Computed values

## Fe2PtPdNi8 (P2/m, monoclinic), +3% isotropic strain within the (001) plane
PET-OMat-S (machine-learned potential) results
volume per atom: 12 Å³/atom

## ordered Cd0.5Mg0.5SnO2 (Pmm2, orthorhombic), P = 6 GPa
r²SCAN+D3(BJ) results
volume per atom: 15 Å³/atom

## GeSi2N4 (P21/m, monoclinic), uniaxial strain ε = +2.4% along [001]
PET-OMAD-S (machine-learned potential) results
volume per atom: 11 Å³/atom

## SiGe2C (P-6m2, hexagonal)
GGA-PBE results
volume per atom: 16 Å³/atom

## CdZnSe2 (R3m), +1.5% biaxial strain in the (0001) plane
SevenNet-l3i5 (machine-learned potential) results
volume per atom: 27 Å³/atom

## Ga4AlNSb4 (Cm, monoclinic)
GGA-PBE results
volume per atom: 25 Å³/atom

## SnGe2Se3 (P-3m1), +2% biaxial strain in the (0001) plane
AM05 results
volume per atom: 24 Å³/atom

## TaRuCN (R3m, rhombohedral)
SevenNet-l3i5 (machine-learned potential) results
volume per atom: 12 Å³/atom

## ordered PbZr0.5Ti0.5O3 (Amm2, orthorhombic)
SevenNet-l3i5 (machine-learned potential) results
volume per atom: 14 Å³/atom

## CoPtGeSi (P4mm, tetragonal)
GGA-PBEsol results
volume per atom: 13 Å³/atom

## zincblende GaAs (F-43m, cubic)
r²SCAN results
volume per atom: 23 Å³/atom
experiment: volume = 22.59 Å³/atom (diffraction)

## TaVMoC3 (P3m1, trigonal)
MACE-MPA-0 (machine-learned potential) results
volume per atom: 10 Å³/atom

## hcp Y (P63/mmc, hexagonal), uniaxial strain ε = +1.5% along [11-20]
r²SCAN+rVV10 results
volume per atom: 33 Å³/atom
experiment: unstrained Y (P63/mmc): volume = 33.18 Å³/atom (diffraction)

## stannite Cu2ZnGeSe4 (I-42m, tetragonal)
MACE-MPA-0 (machine-learned potential) results
volume per atom: 23 Å³/atom
experiment: volume = 21.73 Å³/atom (diffraction)

## WMoP2I2 (P-6m2)
LDA results
volume per atom: 19 Å³/atom

## K2RbBiCl6 (Fm-3m, cubic), P = 1.5 GPa
GGA-PBEsol results
volume per atom: 34 Å³/atom

## GaAlO3 (Cm, monoclinic), -3% isotropic strain within the (010) plane
MACE-MPA-0 (machine-learned potential) results
volume per atom: 10 Å³/atom

## La2Sc3N5 (Immm, orthorhombic)
PET-OMAD-S (machine-learned potential) results
volume per atom: 14 Å³/atom

## ordered Mg0.25Zn0.75O (P3m1, trigonal), +0.5% isotropic strain within the (0001) plane
GGA-PBE results
volume per atom: 12 Å³/atom

## Ti4Al2CN (P-3m1, trigonal), uniaxial strain ε = -1.5% along [1-100]
GGA-PBEsol results
volume per atom: 13 Å³/atom

## InGaN2 (R3m)
GFN1-xTB (tight binding) results
volume per atom: 15 Å³/atom

## HgClI (P-4m2, tetragonal)
PET-OMat-S+D3(BJ) (machine-learned potential) results
volume per atom: 34 Å³/atom

## SrPbHf2O6 (P42/mcm, tetragonal)
LDA results
volume per atom: 13 Å³/atom

## TiTa2W3 (P2/m, monoclinic)
PET-MAD-S 1.6 (machine-learned potential) results
volume per atom: 17 Å³/atom